Simulation summary

Experimentally, Zr0.5Ti0.5Se2 (P2/m) has a volume of 23.13 Å³/atom (diffraction). MACE-MPA-0 (machine-learned potential) predicts that ordered Zr₀.₅Ti₀.₅Se₂ (space group P2₁/m) has a volume of 22.5 Å³ per atom. SevenNet-0 (machine-learned potential) gives Cu2AsF (space group P-4m2) (remark: doubtful: it relaxed to a cell whose proportions differ from the given one's by over 8%; without LO-TO splitting) a top optical phonon of 349 cm⁻¹. r2SCAN predicts that La₄O₉Y₂ (space group C2/m) has a hole mass (harmonic mean over directions) of 1.773 m_e. LDA predicts that GaPtZn₂ (space group F-43m) has a density of states within about 0.2 eV of the Fermi level of 0.251 states/eV per atom and a mean Fermi velocity of 10.33 10⁵ m/s.